## Sr5Si2Se in P4/mmm, neutral Se-on-Si antisite, 32-atom cell, from the pure elements
AM05 results
remark: doubtful: it includes the strain energy of another functional's geometry
ΔEf: -3.65 eV

## WMo2Si6 in C222, (001) surface, 13.2 Å film
PBE results
remark: doubtful: it includes the strain energy of another functional's geometry
surface energy: 1.93 J/m²

## Zr2N in P42/mnm, (001) surface, 6.6 Å film
PBEsol results
electron work function: 3.12 eV

## AlGaSb2 in P-4m2
r2SCAN results
Hill shear modulus: 33.74 GPa
isotropic Young's modulus in the Voigt–Reuss–Hill (VRH) scheme: 84.09 GPa
ΔH_mix relative to GaSb (F-43m) and AlSb (F-43m): 3.838 meV/atom
VRH Poisson's ratio: 0.246
aggregate compressional wave velocity VP: 4.543 km/s
transverse wave speed cT in a polycrystalline solid: 2.636 km/s

## Fe3NiSi2 in Amm2, (010) surface plane, 7.8 Å film
PBEsol results
electron work function: 4.77 eV

## KAuCl4 in P2_1/c, Zn_Au defect (site 2 of 2), 1 in 4
PBEsol results
calculated largest eigenvalue gap in the neighborhood of the Fermi level: 2.390 eV
calculated ε(lowest unoccupied) − ε(highest occupied): 0.117 eV

## InSbSe3 in R3m, two-dimensional crystal, 1 layer
PBE+D4 results
remark: doubtful
conduction band minimum below the vacuum level: 4.52 eV

## HgZnSe2 in P63mc, (10-10) surface, 7.2 Å film
HSE06 results
calculated energy gap: 1.52 eV

## Hg3AsSe3SI in P6_3mc, two-dimensional crystal, 2 layers
r2SCAN+D3(BJ) results
cleavage energy: 0.41 J/m²

## MgGeN2 in R-3m, (11-20) surface plane, 7.4 Å film
PBE results
calculated energy gap: 0.33 eV
expt.: MgGeN2 (Pna21): band gap 4.28 eV (film, optical transmittance)

## HfTiCSi in Pmn2_1, O_C defect, 25% O
MS2 results
electronic density of states near the Fermi level (within about 0.4 eV): 0.461 states/eV per atom

## ordered Ga0.8Al0.2As in Imm2, (100) surface plane, 6.0 Å film
PBEsol results
mean nearest-neighbour (NN) spacing: 2.455 Å
geometric slab thickness excluding atomic radii: 4.511 Å
minimum nearest-neighbour distance: 2.439 Å

## HfVO4, (110)-cut slab, about 7 Å thick ({100} on the underlying tetragonal axes)
r2SCAN results
IP: 5.20 eV

## Pd3P2S8 in P-3m1
PBE+D3(BJ) results
a-axis lattice constant: 6.791 Å
unit-cell parameter c: 7.255 Å
expt.: a = 6.836, c = 7.239 Å (trigonal, single crystal)

## alpha-quartz SiO2 in P3121
HSE03 results
calculated energy gap: 7.13 eV
expt.: band gap 8.9 eV (α-quartz)

## Ga3AlAs2PSb in Pm
PBE results
volume per atom: 24.5 A^3/atom